Formula; Symmetry; Case; Method; Remark; Result; lab value
wurtzite-stannite MgCu2SiSe4; -; +2.25% shear strain between [010] and [100]; PBEsol; -; "strain energy 0.737 meV per atom; tangential stress 0.486 GPa"; -
Ta3VCr8; P-4m2, no. 115; -; r²SCAN; -; volume 13.3 A^3/atom; -
MgCu2In2S5; Cm, no. 8; +3% biaxial strain in the (010) plane; HSE03; -; calculated band gap 0.89 eV; -
MgLiVO4; Cmcm, no. 63; at 5 GPa; r²SCAN; -; volume 10.2 A^3/atom; MgLiVO4 (Cmcm) at ambient pressure: volume = 10.80 Å³/atom (293 K, diffraction)
BaCa3Pd; Pm-3m, no. 221; -; PET-OMAD-S (machine-learned potential); without LO-TO splitting; maximum zone-center phonon frequency (no LO-TO splitting) 201 cm^-1; -
SrHgSn; P6_3mc, no. 186; -2% uniaxial strain along [0001]; r²SCAN; -; frequency of the lowest Γ-point optical mode (negative values denote imaginary frequencies) 48.98 cm^-1; -
LaAg3Zn2; P6/mmm, no. 191; -; PBEsol; without LO-TO splitting; maximum zone-center phonon frequency (no LO-TO splitting) 205 cm^-1; -
Ca2In2I5Cl; Amm2, no. 38; -; PBEsol; -; "direction-averaged hole mass m_h (harmonic mean) 1.438 m_e; G_H 9.52 GPa; VRH Young's modulus 24.64 GPa; maximum zone-centre vibrational frequency of the computational cell 234.4 cm^-1; CaInCl3–CaInI3 mixing energy (Cmcm endmembers as reference) -6.218 meV per atom; VRH Poisson's ratio 0.294"; -
AgRhSnS4; Imma, no. 74; -; PBEsol; doubtful; "ε_∞ (isotropic average) 11.68; isotropic average of the lattice thermal conductivity tensor at room temperature 4.915 W/(m K); mean κ_lat of the monoisotopic crystal at room temperature 4.958 W/(m K); polarization-averaged long-wavelength refractive index 3.417"; -
Ta2NbSi; Ama2; -; PBEsol; -; volume 16.3 A^3/atom; -
Sc3InN4; Pm-3m, no. 221; at 6 GPa; GLLB-SC; -; calculated band gap 1.74 eV; -
Li4SrBi2; R-3m, no. 166; -; HSE06; -; calculated minimum vertical band gap 1.381 eV; -
sodium metathioantimonite; C2/c, no. 15; on the lattice of NaAsS2; PBEsol; -; "mean nearest-neighbour distance 2.569 Å; mean distance between the antimony site and the 2 closest atoms 2.492 Å"; -
LaScNi2Sn2; P-3m1, no. 164; -; r²SCAN; without LO-TO splitting; maximum zone-center phonon frequency (no LO-TO splitting) 229 cm^-1; -
MgGe2S2Se; I4/mmm, no. 139; -; HSE06; -; "onset of the high-absorption region (α ≥ 10/μm) 1.542 eV; R(589 nm) 50.98 %; index of refraction n for 589 nm light 4.816; imaginary part of the refractive index at 589 nm 2.340; index of refraction n for 193 nm light 1.582; imaginary part of the refractive index at 193 nm 1.804"; -
Ta4NbW5; P4/mmm; -; HISS+SOC; -; electronic density of states near the Fermi level (within about 0.2 eV) 0.671 states/eV per atom; -
TaZr2Mo5; I4/mmm; -; rMS-RPBEl; -; formation energy -0.02 eV atom⁻¹; -
Na2YBiO4; P2/m, no. 10; -; optB86b-vdW; -; formation energy -2.27 eV atom⁻¹; -
Al3As2Sb; P3m1; -; WC; -; calculated band gap 0.66 eV; -
CaCoOS; Cmc2_1, no. 36; +3% shear strain between [010] and [100]; r2SCAN+rVV10; -; "highest spin moment of any atom 2.240 μB; strain energy 1.818 meV per atom; tangential stress 1.181 GPa"; unstrained CaCoOS (P63mc): ordered moment = 2.72 μB (for Co, 8 K, neutron powder diffraction)
HgSnS2; P4/mmm, no. 123; -; LDA; -; electronic density of states near the Fermi level (within about 0.4 eV) 0.245 states/eV per atom; -
GeSiC2; P-4m2, no. 115; at 2 GPa; r²SCAN; without LO-TO splitting; maximum zone-center phonon frequency (no LO-TO splitting) 804 cm^-1; -
Al2SbBi; I-42d; -; MACE-MPA-0 (machine-learned potential); without LO-TO splitting; maximum zone-center phonon frequency (no LO-TO splitting) 275 cm^-1; -
TiWO5; Amm2, no. 38; -; r²SCAN; without LO-TO splitting; maximum zone-center phonon frequency (no LO-TO splitting) 872 cm^-1; -